When Cd2Pb2Se5Sn in #160 (ordering with R3m symmetry, 12% of pairs unlike) is calculated with r2SCAN, the average volume per atom is 26.4 Å3/atom.

Experiment gives C4H10O (P1) a volume of 7.99 Å³/atom (110 K, diffraction). We ran SevenNet-l3i5+D3(BJ) (machine-learned potential) on C4H10O in P1 and found that its average volume per atom is 7.6 Å3/atom.

We ran PET-OMat-S (machine-learned potential) on HgS2TeZn2 in #119 and found that its average volume per atom is 25.4 Å3/atom.

We ran SevenNet-0 (machine-learned potential) on CuHfSn in #62 and found that its average volume per atom is 18.6 Å3/atom.

We ran PBEsol on SSb4Sc5 in #71 (-0.8% strain applied along the [010] axis) and found that its average volume per atom is 22.9 Å3/atom.

We ran r2SCAN on Co2PbSn3 in #42 and found that its average volume per atom is 18.7 Å3/atom.

When ordered ZnSnP1.5Sb0.5 in #5 is calculated with PBEsol, the average volume per atom is 24.2 Å3/atom.

We ran PBEsol on I4RbTl3 in #65 and found that its average volume per atom is 42.7 Å3/atom.

When CoFe2 in #164 (biaxially strained by +2.4% in the (0001) plane) is calculated with MEAM (force field), the average volume per atom is 12.0 Å3/atom.

In experiments on unstrained BaO3Ti (P4mm), the volume is 12.85 Å³/atom (diffraction). When tetragonal BaO3Ti (+1.2% strain applied along the [110] axis) is calculated with rigid-ion Morse (force field), the average volume per atom is 12.9 Å3/atom.

We ran r2SCAN on IrNiAg3Pt2 in Cm and found that its average volume per atom is 15.4 Å3/atom.

We ran MACE-MPA-0+D3(BJ) (machine-learned potential) on RbInAsH in P63mc and found that its average volume per atom is 26.0 Å3/atom.

When LuRbTe2 in #194 is calculated with MACE-MPA-0 (machine-learned potential), the average volume per atom is 36.8 Å3/atom.

We ran HSE06 on Al7CoCu6 in #10 and found that its average volume per atom is 12.9 Å3/atom.

When Co3CuPt in #160 is calculated with PBEsol, the average volume per atom is 11.8 Å3/atom.

Experimentally, O2W (P21/c) has a volume of 11.09 Å³/atom (diffraction). When O2W in #88 is calculated with r²SCAN+D3(BJ), the average volume per atom is 11.0 Å3/atom.